Simulation summary

tetragonal Zn2Cd3Te5 (space group I-4m2) by PBE0 → computed bandgap 2.27 eV; vs expt.: Zn0.40Cd0.60Te (alloy, F-43m): band gap = 1.84 eV (film, 4.5 K, exciton photoluminescence plus binding energy)
cubic Cu3Ta (space group Fm-3m) by MACE-MPA-0 (machine-learned potential) → C44 112.9 GPa, ν (Hill average) 0.368